DFT results

Task: estimate the HSE06@PBE result for monoclinic Al₂GaN₃ (space group #8) (-1.5% biaxial strain parallel to (010)).
Answer: computed direct band gap 4.824 eV
As measured, Al2GaN3 (alloy, P63mc) has a band gap of 4.87 eV (film, optical transmittance and reflectance).

Q: What does SCAN give for SnGeO4 (space group P21/c) (-1.6% biaxial strain in the (001) plane)?
A: The computed direct band gap is 1.837 eV.

Task: estimate the HSE06 result for a nanosheet of ordered HfNCl₀.₇₅Br₀.₂₅.
Answer: computed direct band gap 3.260 eV

Task: estimate the r²SCAN+rVV10 result for WMoO6 (space group Amm2).
Answer: computed direct band gap 1.189 eV

Q: What does HSE06@PBE give for a nanosheet of Bi₂Se₂Te (ε_biax = -1.6% in plane)?
A: The computed direct band gap is 1.996 eV.

Task: estimate the rev-vdW-DF2 result for monoclinic ordered MnPS₁.₅Se₁.₅ (space group #8) ((001) biaxial strain, ε_∥ = -1.5%, ε_⊥ = 0).
Answer: computed direct band gap 0.732 eV

Task: estimate the HSE03 result for a nanosheet of ordered BiScSe₀.₅Te₂.₅.
Answer: computed direct band gap 1.499 eV

Task: estimate the GW (G0W0 from PBE) result for zinc blende gallium(III) nitride (space group #216) ((110) biaxial strain, ε_∥ = +2.4%, ε_⊥ = 0).
Answer: computed direct band gap 2.368 eV
Experiment gives unstrained GaN (cubic, F-43m) a band gap of 3.3 eV.

Q: What does GW (G0W0 from PBE) give for Hf2ZrS3Se3 (space group P3m1) (+1.5% biaxial strain in the (0001) plane)?
A: The computed direct band gap is 1.979 eV.

Q: What does HSE06 give for monoclinic ordered Sn₀.₅Ge₀.₂₅Si₀.₂₅ (space group #12)?
A: The computed direct band gap is 0.152 eV.

Task: estimate the PBEsol result for monoclinic ordered AlP₀.₅As₀.₅ (space group #8).
Answer: computed direct band gap 1.602 eV

Task: estimate the GW (G0W0 from PBE) result for Cs4Cl3Br (space group Pmmm).
Answer: computed direct band gap 7.204 eV